MgAs2 in I4122, 4 GPa
functional: DD-RSH-CAM
calculated lowest direct band-gap energy E_dir: 1.472 eV

B4PAsSb2 in R3m
functional: GGA-PBEsol
calculated lowest direct band-gap energy E_dir: 1.250 eV

MgZnSeS in P1, (001) plane strained biaxially by +2.4%
functional: HSE
calculated lowest direct band-gap energy E_dir: 2.850 eV

W2S3Te in P3m1, under uniaxial strain of -2% in the [11-20] direction
functional: r2SCAN+D3(BJ)
calculated lowest direct band-gap energy E_dir: 1.167 eV

CsCaP in P4/nmm, +0.5% biaxial strain in the (001) plane
functional: SCAN0
calculated lowest direct band-gap energy E_dir: 3.451 eV

YSc2In3S6 in C2/m
functional: B1WC
calculated lowest direct band-gap energy E_dir: 1.855 eV

Sr2AlTaO6 in P4/mmm
functional: HSE
calculated lowest direct band-gap energy E_dir: 3.095 eV

TiGeO4 in I-4m2, (001) plane strained biaxially by +1%
functional: GLLB-SC
calculated lowest direct band-gap energy E_dir: 4.705 eV

MgZnO2 in P4/nmm, +3% uniaxial strain along [100], other dimensions held
functional: revM11
calculated lowest direct band-gap energy E_dir: 10.43 eV
experiment: MgZnO2 (alloy, P63mc): band gap 4.5 eV (film)

Pb2ZnSe2Te in P-3m1, with the lattice vectors of Pb2CdSe2Te
functional: HSE
calculated lowest direct band-gap energy E_dir: 0.907 eV

MgLa2SiO6 in R-3, with the lattice vectors of MgY2SiO6
functional: r2SCAN50+SOC
calculated lowest direct band-gap energy E_dir: 8.605 eV

CsSnBr3 in I4/mcm
functional: HISS
calculated lowest direct band-gap energy E_dir: 1.274 eV

In2Al2PBi3 in P3m1
functional: CAM-B3LYP
calculated lowest direct band-gap energy E_dir: 1.363 eV

Cs3SO4F in P-43m
functional: HSE
calculated lowest direct band-gap energy E_dir: 6.115 eV

Hg2Zn3S4Se in I-4m2
functional: HSE
calculated lowest direct band-gap energy E_dir: 1.250 eV
direction-averaged hole mass mh (harmonic mean): 0.352 mₑ

Cd4PbS5 in R3m, on the lattice of Cd4HgS5
functional: HSE
calculated lowest direct band-gap energy E_dir: 2.278 eV